Computed values

Sn3Ge [P3m1], (11-20) surface, 6.8 Å film, hydrogen-capped | PBE | VBM depth below vacuum: 4.99 eV
Ru2NiAl3 [Cmmm] | PBEsol | cell length a: 4.101 Å | b-axis length: 12.34 Å | length of lattice vector c: 3.019 Å | density: 7.432 g/cc | average nearest-neighbor distance: 2.520 Å | shortest interatomic distance d_min: 2.494 Å
B19 PtMo(100), 6.8 Å film | PBE | electronic density of states near the Fermi level (within about 0.2 eV): 1.165 states/eV per atom
GeSi4C(11-20) [P3m1], 3.6 Å film | PET-OMat-S (machine-learned potential) | specific surface energy: 0.64 J/m2
Al2CuCoRu2 [Cmmm] | MACE-MPA-0 (machine-learned potential) (remark: without LO-TO splitting) | highest Γ-point phonon frequency: 329 1/cm
W3Mo5N8 [P3m1], O substituting for N (site 5 of 8), 4.17% O | r²SCAN | cell length a: 2.850 Å | length of lattice vector c: 23.01 Å | average distance from the dopant site to its 6 nearest neighbors: 2.239 Å | change in average atomic volume: 0.190 %
rock-salt CaSe(001) [Fm-3m], 8.8 Å film | r²SCAN | electron affinity (EA): 2.24 eV [experiment: CaSe (Fm-3m): electron affinity = 2.32 eV (temperature dependence of conductivity and thermionic emission)]
WC-type VN | PBE (remark: doubtful: it includes the strain energy of another functional's geometry) | E_f: -1.16 eV atom⁻¹ [experiment: VN (face centred cubic, Fm-3m): formation enthalpy = -218 kJ/mol]
HgCd4MgSeS5 [Cm] | LAK (remark: doubtful: it includes the strain energy of another functional's geometry) | E_f: -0.89 eV atom⁻¹
Pt2GeSi [Pmc21] | PET-OMat-S (machine-learned potential) | frequency of the lowest Γ-point optical mode (negative values denote imaginary frequencies): -33.13 1/cm
anti-Ruddlesden-Popper Ca4Sb2O [I4/mmm], neutral interstitial lithium (Li(i)), 35-atom cell | r²SCAN | largest displacement magnitude among host-lattice atoms: 0.248 Å
NbTa2N3 [Ima2] | PBE | electronic density of states near the Fermi level (within about 0.4 eV): 0.110 states/eV per atom
Bi2Ni(001) [C2/m], 5.5 Å film | PBEsol | WF: 4.08 eV
TiPtSi2, (010) film, about 9 Å thick (on the ordered crystal's own axes), with Ge for the outermost Si | r²SCAN | theoretical E_gap: 0.00 eV
Na2KAsO4(100) [I-42m], 14.3 Å film | r2SCAN+D3(BJ)-ATM | VBM depth below vacuum: 6.55 eV
MnCrTe2(11-20) [R3m], 8.9 Å film | PBE | net magnetic moment μ: 2.02 μB per atom